Simulation summary

| crystal | symmetry | case | theory | remark | result | experiment |
|---|---|---|---|---|---|---|
| Li-Sr compound Li4Sr | P6_3/mmc | H_i[0] defect, 30-atom cell, Li-rich | DFT-PBE | - | defect formation energy -0.63 eV | - |
| VWSi4 (vanadium tungsten silicide) | Cmmm | (010)-oriented surface, 11.7 Å film | DFT-r2SCAN | - | work function 4.44 eV | - |
| GaIn3Te2Se2 | P3m1 | V_In[0] defect (site 1 of 3), 32-atom cell | PBE+D3(BJ) | doubtful: the moment doesn't fit the electron count, so bands are partly filled on this k-mesh | total magnetic moment per cell 0.555 Bohr magnetons; highest spin moment of any atom 0.038 Bohr magnetons | - |
| Ti-Mo-W-Fe compound TiMoW2Fe8 | P3m1 | - | PET-OMat-S (machine-learned potential) | - | B0 170 GPa | - |
| NiAs-type RhBi | P63/mmc | (10-10) surface, 10.9 Å film | DFT-PBE | - | work function 4.31 eV | - |
| NbTa3Si4C8 | P3m1 | - | SCAN | doubtful: it includes the strain energy of another functional's geometry | ΔHf -0.05 eV per atom | - |
| Ca-Cd compound CaCd3 | - | (111) film, about 13 Å thick, with Bi for the outermost Ca | DFT-PBEsol | - | mean nearest-neighbour (NN) spacing 3.077 Å; thickness between the outermost atoms 10.58 Å; substituent–host NN distance in the slab 3.071 Å | - |
| Hf-Zr-Mo-Pb compound Hf2ZrMoPb2 | Immm | (001)-oriented surface, 15.1 Å film | DFT-PBE | - | DOS within ~0.2 eV of EF 0.568 states/eV per atom | - |
| silicon ditelluride | - | In_Si defect in a sheet, 25% In | SCAN | doubtful | work function 5.07 eV | - |
| NaNbO3 | R3c | (11-20) surface, 11.0 Å film | DFT-PBE | - | ionisation energy 6.57 eV | - |
| beta-AlGaO3 | - | (100)-oriented surface, 17.5 Å film | rSCAN | doubtful: it includes the strain energy of another functional's geometry | surface energy σ 0.83 J/m² | - |
| Sn2Se3S | - | Ga substituting for Sn (next to 6 Se) in a sheet, 1 in 12 | DFT-r2SCAN | - | highest spin moment of any atom 0.056 Bohr magnetons | - |
| Cu-Ni-Al compound Cu5NiAl2 | Pn-3m | - | EAM (force field) | - | Voigt–Reuss–Hill shear modulus 26.38 GPa; Young's modulus (Voigt–Reuss–Hill average) 73.52 GPa; frequency of the highest optical mode at Γ in the computed cell 300.2 1/cm; formation energy referenced to the Fm-3m phases of Cu3Al and Ni3Al 6.139 meV per atom | - |
| ordered InP0.5As0.5 | R3m | - | DFT-HSE06 | - | computed minimum direct band gap 0.820 eV | - |
| Al2O3 | R3m | - | rigid-ion Morse (force field) | - | average volume per atom 8.8 Å³/atom | Al2O3 (R-3c): volume = 8.49 Å³/atom (298 K, diffraction) |
| Si | Ia-3 | neutral Si interstitial, 32-atom cell, from the pure elements | SCC-DFTB (tight binding) | - | defect formation energy 4.57 eV | - |
| Zr-Ta compound ZrTa | Cmmm | (010)-oriented surface, 11.9 Å film | DFT-PBEsol | - | mean nearest-neighbour (NN) spacing 2.854 Å; extent of the slab's atomic coordinates along the surface normal 9.932 Å; minimum distance between any two atoms 2.696 Å | - |
| Ag3Sb (silver antimonide) | Pmmn | Ag_i[0] defect, 32-atom cell | revPBE+D3(BJ) | - | DOS within ~0.4 eV of EF 0.246 states/eV per atom | - |
| chalcopyrite silver aluminum telluride | - | (110)-oriented surface, 8.8 Å film | DFT-PBEsol | - | EA 3.99 eV | - |
| MgPbO2 (magnesium lead oxide) | P4mm | sheet, 1 layer | r2SCAN+rVV10 | doubtful | ionisation energy 4.55 eV | - |
| NbWMoSi6 (niobium tungsten molybdenum silicide) | Fmm2 | O_i[0] defect, 27-atom cell, from the pure elements | DFT-PBE | doubtful: it includes the strain energy of another functional's geometry | defect formation energy 0.82 eV | - |
| Cd2HgZn2S5 (cadmium mercury zinc sulfide) | Cm | Cl_S defect (site 2 of 5), 1 in 15 | DFT-PBE | - | computed maximum gap around the Fermi energy 0.540 eV; computed highest occupied to lowest unoccupied eigenvalue gap 0.000 eV | - |
| Ti2NP | R-3m | - | DFT-PBE | - | average volume per atom 12.4 Å³/atom | - |
| Au2PbP2 (gold lead phosphide) | Cmcm | V_P[0] defect, 30-atom cell, from the pure elements | PET-OMat-S (machine-learned potential) | - | defect formation energy 1.71 eV | - |